First-principles data

[Stillinger-Weber (force field)] Zn2STe (P3m1): volume per atom = 24.3 A^3/atom
[PET-OMat-S (machine-learned potential)] AsB3N4 (P-43m): single-crystal elastic constant C11 = 296.7 GPa, single-crystal elastic constant C12 = 155.7 GPa, single-crystal elastic constant C44 = -947.5 GPa
[PBEsol] MgZnSSe (P3m1), -0.5% biaxial strain in the (0001) plane: Hill shear modulus = 21.14 GPa, Young's modulus E in the Hill approximation = 56.90 GPa, single-crystal elastic constant C11 = 90.48 GPa, single-crystal elastic constant C12 = 47.65 GPa, single-crystal elastic constant C13 = 41.15 GPa
[PBEsol] delafossite CuAlO2 (R-3m), -3% biaxial strain in the (0001) plane (remark: without LO-TO splitting): top zone-centre optical mode = 772 1/cm [lab value: unstrained CuAlO2 (delafossite, R-3m): highest zone-centre phonon = 767 cm⁻¹ (powder, Raman spectroscopy)]
[r²SCAN+D3(BJ)] rutile GeO2 (P42/mnm), at 12 GPa: electron effective mass = 0.28 m0
[PBEsol] ScInN2 (R-3m): single-crystal elastic constant C13 = 102.3 GPa, single-crystal elastic constant C33 = 358.8 GPa, single-crystal elastic constant C44 = 86.02 GPa, ν_VRH = 0.263, polycrystalline P-wave velocity = 7.230 km s⁻¹, isotropic aggregate VS = 4.099 km s⁻¹
[GW (G₀W₀@PBE)] AlB3N4 (P-43m), +1.12% shear strain between [110] and [001]: computed min. direct gap = 5.060 eV
[PBE] rock-salt SnSb: volume per atom = 29.5 A^3/atom [lab value: volume = 28.79 Å³/atom (diffraction)]
[B3PW91] BaSe (Fm-3m), on the lattice of BaS: computed min. direct gap = 3.310 eV [lab value: unstrained BaSe (NaCl type, Fm-3m): smallest direct gap = 3.66 eV (single crystal, 2 K, direct gap at X point)]
[r²SCAN+rVV10] In3Sn (I4/mmm) (remark: doubtful: it includes the strain energy of another functional's geometry): formation enthalpy = 0.04 eV atom⁻¹
[LDA (VWN)] rock-salt SrTe (Fm-3m), +1.6% biaxial strain in the (001) plane, other dimensions held: computed band gap = 1.62 eV [lab value: unstrained SrTe (Fm-3m): smallest direct gap = 3.6 eV (optical spectroscopy)]
[PBEsol] stishovite (SiO2), -3.6% uniaxial strain along [110]: lattice parameter a = 4.114 Å, lattice constant c = 2.713 Å, density = 4.348 g/cm^3, mean nearest-neighbor separation = 1.758 Å, minimum distance from Si to its nearest neighbors = 1.741 Å, longest Si–neighbour distance in the first coordination sphere = 1.802 Å [lab value: unstrained SiO2 (stishovite (rutile structure), P42/mnm): density = 4.29 g/cm³ (298 K); unstrained SiO2 (stishovite, P42/mnm): a = 4.179, c = 2.665 Å (298 K, X-ray diffraction)]
[PBE] ScAuGe (P63mc), -4.5% biaxial strain in the (0001) plane (remark: doubtful): average DOS within approximately ±0.2 eV of the Fermi level = 0.217 states/eV per atom
[LDA] LiBGeO4 (I-4) (remark: doubtful): harmonic mean of the directional hole effective masses = 3.266 m0
[MACE-MPA-0 (machine-learned potential)] YAl2 (Fd-3m): volume per atom = 20.4 A^3/atom
[PBEsol] MgAl2S4 (Fd-3m) (remark: without LO-TO splitting): top zone-centre optical mode = 423 1/cm
[LAK] NbAlC (P4/nmm) (remark: doubtful: it includes the strain energy of another functional's geometry): formation enthalpy = -0.27 eV atom⁻¹
[vdW-DF2] Pt: single-crystal elastic constant C44 = 45.53 GPa, ν_VRH = 0.413, polycrystalline P-wave velocity = 3.369 km s⁻¹, isotropic aggregate VS = 1.296 km s⁻¹, Debye temperature from elastic constants = 168.6 K [lab value: C44 = 76.5 GPa (single crystal, 300 K), Poisson's ratio = 0.38 (polycrystal, 295 K), longitudinal speed of sound = 4080 m/s (fcc, 293 K), transverse speed of sound = 1.67 km/s (298 K), Debye temperature = 240 K (compiled low-temperature limit)]
[PBE] L12 YIn3, at 4 GPa: average DOS within approximately ±0.2 eV of the Fermi level = 0.444 states/eV per atom
[PBEsol] AlB2-type TaB2 (P6/mmm), +5.4% shear strain between [1-100] and [0001]: resistivity ρ at 300 K = 10.7 μΩ cm [lab value: unstrained TaB2 (P6/mmm): resistivity = 33 μΩ cm (298 K)]
[r²SCAN+D3(BJ)] B2NP (Cm), -1.5% uniaxial strain along [010]: computed band gap = 0.00 eV
[r2SCAN] antifluorite Rb2Se (Fm-3m), -1.5% biaxial strain in the (001) plane: computed band gap = 2.21 eV
[PET-OMAD-S (machine-learned potential)] alpha-Ti (P63/mmc): Hill shear modulus = 47.72 GPa, Young's modulus E in the Hill approximation = 124.9 GPa, single-crystal elastic constant C11 = 174.6 GPa, single-crystal elastic constant C12 = 79.08 GPa, single-crystal elastic constant C13 = 68.99 GPa, single-crystal elastic constant C33 = 195.7 GPa [lab value: shear modulus = 44 GPa, Young's modulus = 103 GPa (in compression), C11 = 162.4 GPa (hcp, single crystal, 298 K), C12 = 92 GPa (α, hexagonal close-packed, single crystal, 298 K, adiabatic), C13 = 66 GPa (α (hcp), single crystal, 298 K), C33 = 181 GPa (hcp alpha, single crystal, ultrasonic)]
[PBEsol] LaGeSi (P63/mmc), on the lattice of LaCuSi: c-axis resistivity–mean free path product = 10.53 10⁻¹⁶ Ω m²
[PBEsol] YB2 (I4/mmm): average DOS within approximately ±0.2 eV of the Fermi level = 0.562 states/eV per atom, average vF = 5.379 10⁵ m/s, orientationally averaged unscreened plasma frequency = 5.554 eV, unscreened plasma energy in the basal plane = 4.764 eV, c-axis Drude plasma frequency = 6.865 eV, bulk resistivity × MFP, directional mean = 9.348 10⁻¹⁶ Ω m²
[PET-OMAD-S (machine-learned potential)] β-CoAl, at 9 GPa: Hill shear modulus = 132.6 GPa, Young's modulus E in the Hill approximation = 331.2 GPa, single-crystal elastic constant C11 = 344.0 GPa, single-crystal elastic constant C12 = 158.2 GPa, single-crystal elastic constant C44 = 168.2 GPa, ν_VRH = 0.249 [lab value: CoAl (B2, Pm-3m) at ambient pressure: Young's modulus = 294 GPa]
[LAK] K4CdP2 (R-3m): volume per atom = 36.2 A^3/atom
[LDA] BeZnS2 (P3m1), +2% uniaxial strain along [0001], other dimensions held: electron effective mass = 0.48 m0
[PBEsol] B2 RuAl (Pm-3m), +3% shear strain between [110] and [001]: lowest zone-center optical phonon frequency (negative if imaginary) = 301.3 1/cm, total EPC strength λ = 0.373, electron mean free path at room temperature = 8.652 nm
[SevenNet-l3i5+D3(BJ) (machine-learned potential)] 1T-SnSSe, +2% biaxial strain in the (0001) plane: volume per atom = 24.9 A^3/atom
[GW (G₀W₀@PBE)] zinc-blende GaP (F-43m): computed min. direct gap = 2.792 eV [lab value: smallest direct gap = 2.77 eV (E0 transition)]
[PBE] SiGe (P-6m2): electron effective mass = 0.40 m0